Co₅Cu (space group P6̄2m, no. 189) was studied in r2SCAN+SOC, where its density of states N(E) averaged over approximately EF ± 0.2 eV equals 0.637 states/eV per atom, its maximum atom-resolved spin moment equals 1.813 μ_B and its magnitude of the largest atomic orbital magnetic moment equals 0.078 μ_B. AlWS₄ (space group Cmmm, no. 65) (under +1.8% shear between [100] and [001]) was studied in HSE06, where its density of states N(E) averaged over approximately EF ± 0.2 eV equals 0.439 states/eV per atom, its strain energy per atom equals 1.346 meV/atom and its shear stress equals 1.260 GPa. Within HSE06, Ni₂LaPN (space group Cmcm, no. 63) is found to have a density of states N(E) averaged over approximately EF ± 0.2 eV of 0.388 states/eV per atom. NbTiSi (space group P4/nmm, no. 129) was studied in optB88-vdW, where its density of states N(E) averaged over approximately EF ± 0.2 eV equals 0.636 states/eV per atom. D022 TaPd3 (space group I4/mmm) (+3% biaxial strain in the (001) plane) was studied in revTPSS, where its density of states N(E) averaged over approximately EF ± 0.2 eV equals 0.387 states/eV per atom, its avg. Fermi velocity vF equals 5.046 10⁵ m/s, its strain energy per atom equals 25.54 meV/atom and its average in-plane normal stress (+ tensile, − compressive) equals 8.443 GPa. Within rMS-RPBEl, La3Zn (space group P4/mmm) is found to have a density of states N(E) averaged over approximately EF ± 0.2 eV of 1.206 states/eV per atom and an avg. Fermi velocity vF of 3.500 10⁵ m/s. Experimentally, unstrained TaC (Fm-3m) has a plasma energy of 7.9 eV (fit to optical phase data). Within r2SCAN+SOC, cubic TaC (biaxial ε∥ = +1.6%, (110) plane) is found to have a density of states N(E) averaged over approximately EF ± 0.2 eV of 0.310 states/eV per atom, an avg. Fermi velocity vF of 9.670 10⁵ m/s, a Drude plasma energy ħω_p averaged over directions of 8.252 eV, a ρ × λ (directional average) of 7.171 10⁻¹⁶ Ω m² and an average in-plane normal stress (+ tensile, − compressive) of 10.32 GPa. When FeSr2O3 (phase not stated) is measured, the ordered moment is 3.1 μB (for Fe). Within r2SCAN+SOC, FeSr₂O₃ (space group Immm, no. 71) is found to have a density of states N(E) averaged over approximately EF ± 0.2 eV of 0.158 states/eV per atom, a maximum atom-resolved spin moment of 2.879 μ_B and a magnitude of the largest atomic orbital magnetic moment of 0.037 μ_B.